rutile (O2Ti) by BEEF-vdW => volume 10.7 Å³ per atom; vs experimental value: volume 10.38 Å³/atom (diffraction)
GeLi4S4 [Pnma, No. 62] by optB86b-vdW => volume 18.5 Å³ per atom; vs experimental value: volume 18.59 Å³/atom (diffraction)
B2 AuY [Pm-3m, No. 221] by vdW-DF3-opt2 => volume 22.8 Å³ per atom; vs experimental value: volume 22.54 Å³/atom (diffraction)
Ba2Cu3NaS5 [C2/m, No. 12] by revPBE => volume 22.4 Å³ per atom; vs experimental value: volume 21.35 Å³/atom (293 K, diffraction)